Calculated properties

LDA predicts that beta-Sn (I41/amd) (at 2 GPa) has a volume of 25.8 Å³ per atom. In the lab, Sn (I41/amd) at ambient pressure shows a volume of 27.06 Å³/atom (298 K, diffraction).

PBEsol gives CaZn2Sb2 (P-3m1, no. 164) (-2% (0001) biaxial strain) a volume of 24.1 Å³ per atom. As measured, unstrained CaZn2Sb2 (P-3m1) has a volume of 25.50 Å³/atom (diffraction).

AM05 gives RuPtAgAl (F-43m, no. 216) a volume of 14.6 Å³ per atom.

PET-OMat-S (machine-learned potential) gives GaAlN2 (P4/mmm, no. 123) (under uniaxial strain of +0.75% in the [110] direction) a volume of 9.1 Å³ per atom.

LDA gives ZnCdSe2 (P-4m2, no. 115) a volume of 24.2 Å³ per atom.

PBEsol gives Al2BP3 (P3m1, no. 156) (-2.4% (0001) biaxial strain) a volume of 16.8 Å³ per atom.

PBE predicts that V2C (P-3m1) has a volume of 11.0 Å³ per atom. Measurements on V2C (Pbcn) find a volume of 10.99 Å³/atom (diffraction).

PBEsol gives In2NSb (P-4m2, no. 115) a volume of 23.7 Å³ per atom.

PET-MAD-S 1.6 (machine-learned potential) gives NaNCO (R3m, no. 160) a volume of 13.9 Å³ per atom. Measurements on it find a volume of 13.93 Å³/atom (diffraction).

LDA gives ScAl2N3 (P3m1, no. 156) a volume of 11.4 Å³ per atom.

PBEsol gives VWC (I-4m2, no. 119) a volume of 11.6 Å³ per atom.

AM05 predicts that AlBN2 (P3m1) (+2.4% biaxial strain in the (10-10) plane) has a volume of 8.5 Å³ per atom.

PET-OMat-S (machine-learned potential) gives rhombohedral Al4C3 (at 12 GPa) a volume of 10.9 Å³ per atom. Experiment gives Al4C3 (R-3m) at ambient pressure a volume of 11.42 Å³/atom (diffraction).

LDA gives GaB2As2Sb (I-4m2) a volume of 17.5 Å³ per atom.

r2SCAN predicts that rock-salt CaTe (Fm-3m) (at 1.5 GPa) has a volume of 31.4 Å³ per atom. Experimentally, CaTe (Fm-3m) at ambient pressure has a volume of 31.93 Å³/atom (diffraction).

MACE-MPA-0 (machine-learned potential) gives B32 NaIn a volume of 25.9 Å³ per atom. Experiment gives it a volume of 24.63 Å³/atom (diffraction).